Computed values

Task: estimate the GW (G0W0@r2SCAN) result for LiCuBi2O2S2 in P-4m2.
Answer: calculated Eg^dir 1.379 eV and median energy of optical excitations 5.341 eV

Q: What does GW (G0W0@HSE06) give for cobalt(III) chloride in No. 162 (remark: doubtful: differences from other cells or methods may come from unequal k-meshes, smearings or other settings)?
A: The calculated Eg^dir is 4.699 eV.

Q: What does BLYP give for GaInS₃ in No. 169?
A: The calculated Eg^dir is 2.226 eV.
In experiments on it, the band gap is 2.73 eV (imaging spectroscopic ellipsometry).

Q: What does DD-RSH-CAM give for C₁₀H₄Br₂N₄S₄ in No. 14 (at 2 GPa)?
A: The calculated Eg^dir is 2.621 eV.

Q: What does DD-RSH-CAM give for molybdenum disulfide in No. 187 (-1.5% biaxial strain in the (0001) plane)?
A: The calculated Eg^dir is 2.571 eV.

Q: What does HSE06 give for Pb₃SSn₃Te₅ in No. 8 (-0.8% biaxial strain in the (001) plane)?
A: The calculated Eg^dir is 0.588 eV, the energy relative to the unstrained structure is 0.887 meV per atom and the average in-plane stress (tensile positive) is -0.555 GPa.

Q: What does HSE06+D3 give for C₁₈H₈N₄O₂ in No. 12 (at 6 GPa)?
A: The calculated Eg^dir is 2.451 eV.

Q: What does HSE06 give for LaNbO₆Ti in No. 163?
A: The calculated Eg^dir is 5.201 eV, the directionally averaged hole effective mass (harmonic mean) is 0.865 m_e, the GH is 59.37 GPa, the Young's modulus (Voigt–Reuss–Hill average) is 157.6 GPa, the elastic stiffness coefficient c11 is 288.8 GPa and the elastic stiffness coefficient c12 is 142.9 GPa.

Task: estimate the PBEsol result for Sc4In2GaN7 in I4mm (remark: doubtful: the gap is so narrow that the bands may be crossed or inverted).
Answer: calculated Eg^dir 0.229 eV

Q: What does HSE06 give for Ca₅MgSTe₅ in No. 8?
A: The calculated Eg^dir is 2.900 eV and the directionally averaged hole effective mass (harmonic mean) is 0.412 m_e.

Q: What does PBEsol give for O₉Pb₂SnZr₃ in No. 65?
A: The calculated Eg^dir is 2.093 eV.

Task: estimate the r2SCAN result for As₃B₇Sb₄ in No. 146 (-3.6% biaxial strain in the (0001) plane).
Answer: calculated Eg^dir 1.874 eV

Q: What does DD-RSH-CAM give for Ca₂O₄Zr in No. 139?
A: The calculated Eg^dir is 6.355 eV.

Q: What does HSE06@PBE give for Br₆GaK in No. 1 (on the lattice of RbGaBr6)?
A: The calculated Eg^dir is 3.439 eV.

Q: What does WC give for LaOS in No. 64?
A: The calculated Eg^dir is 1.930 eV.

Task: estimate the evGW0@r2SCAN result for lanthanum disilicate in No. 12.
Answer: calculated Eg^dir 7.575 eV

Task: estimate the mTASK result for HfGeSi2O8 in Pm.
Answer: calculated Eg^dir 3.522 eV

Task: estimate the HSE06 result for CNORb in No. 160.
Answer: calculated Eg^dir 5.821 eV

Q: What does HSE06+D3 give for AlCl₆Y in No. 5 (-2% biaxial strain in the (001) plane)?
A: The calculated Eg^dir is 6.069 eV, the directionally averaged hole effective mass (harmonic mean) is 1.777 m_e, the energy relative to the unstrained structure is 4.845 meV per atom and the average in-plane stress (tensile positive) is -1.325 GPa.

Task: estimate the HSE12 result for Zn2Cd3S3Se2 in Imm2.
Answer: calculated Eg^dir 2.303 eV

Task: estimate the LDA result for CdHgZn2Te4 in Cm (-1% biaxial strain in the (001) plane).
Answer: calculated Eg^dir 0.154 eV

Task: estimate the B1WC result for Al6MoO12 in R-3.
Answer: calculated Eg^dir 3.953 eV

Task: estimate the ωB97X result for Ag₂BaSe₃SnTe in No. 1.
Answer: calculated Eg^dir 5.230 eV and median energy of optical excitations 9.825 eV

Q: What does HSE06 give for rhombohedral perovskite lanthanum gallate?
A: The calculated Eg^dir is 5.613 eV.
Measurements on LaGaO3 (orthorhombic perovskite, Pnma) find a band gap of 4.4 eV.